{"compound": "CdCr2O7", "space_group": "R-3c", "system": "nonmagnetic calculation", "method": "r2SCAN+U", "calculated lowest direct bandgap [eV]": 2.69}
{"compound": "CsKSn2O3", "space_group": "R32", "method": "r2SCAN+rVV10", "volume per atom [Å³/atom]": 23.6}
{"compound": "BeAl2SeS3", "space_group": "R-3m", "method": "DFT-PBE", "volume per atom [Å³/atom]": 17.4}
{"compound": "Sr2CoO4", "space_group": "P21", "method": "DFT-r2SCAN", "E_f [eV atom⁻¹]": -2.25}
{"compound": "Li2CrCl4", "space_group": "Cmmm", "method": "r2SCAN+rVV10", "E_f [eV atom⁻¹]": -1.82}
{"compound": "La2MgSi2", "space_group": "P4/mbm", "method": "DFT-r2SCAN", "crystallographic density D_x [g/cm3]": 4.66, "energy above the lowest-energy combination of other phases [meV/atom]": -53, "cohesive energy E_c [eV atom⁻¹]": 4.51, "DOS at the Fermi level [per eV per atom]": 0.37}
{"compound": "LiVO2", "space_group": "Fd-3m", "method": "DFT-r2SCAN", "maximum on-site magnetic moment [μB]": 1.40, "net magnetization [T]": 0.00}
{"compound": "NdRu2Si2", "space_group": "I4/mmm", "method": "DFT-PBE", "E_f [eV atom⁻¹]": -0.86}
{"compound": "LaGdPdTe3", "space_group": "Cmcm", "method": "DFT-r2SCAN", "E_f [eV atom⁻¹]": -1.51}
{"compound": "BaB2Se4", "space_group": "P4/nbm", "method": "DFT-PBE", "volume per atom [Å³/atom]": 25.2}
{"compound": "Ca2EuN2", "space_group": "P-3m1", "method": "DFT-r2SCAN", "calculated E_g [eV]": 0.00}
{"compound": "cubic perovskite KMgF3", "method": "DD-r2SCANH", "calculated E_g [eV]": 13.74}
{"compound": "RbZnIn2P3", "space_group": "P42/mmc", "method": "DFT-r2SCAN", "net spin moment [Bohr magnetons per atom]": 0.00}
{"compound": "Cs3RbBiH", "space_group": "Cmc21", "method": "r2SCAN+rVV10", "volume per atom [Å³/atom]": 44.5}
{"compound": "PbF4", "space_group": "I4122", "experimental value": "PbF4 (I4/mmm): volume = 14.48 Å³/atom (diffraction)", "method": "DFT-PBE", "volume per atom [Å³/atom]": 31.9}
{"compound": "Rb3BO3", "space_group": "P-1", "method": "DFT-PBE", "crystallographic density D_x [g/cm3]": 3.40, "energy above the lowest-energy combination of other phases [meV/atom]": 8, "cohesive energy E_c [eV atom⁻¹]": 4.40}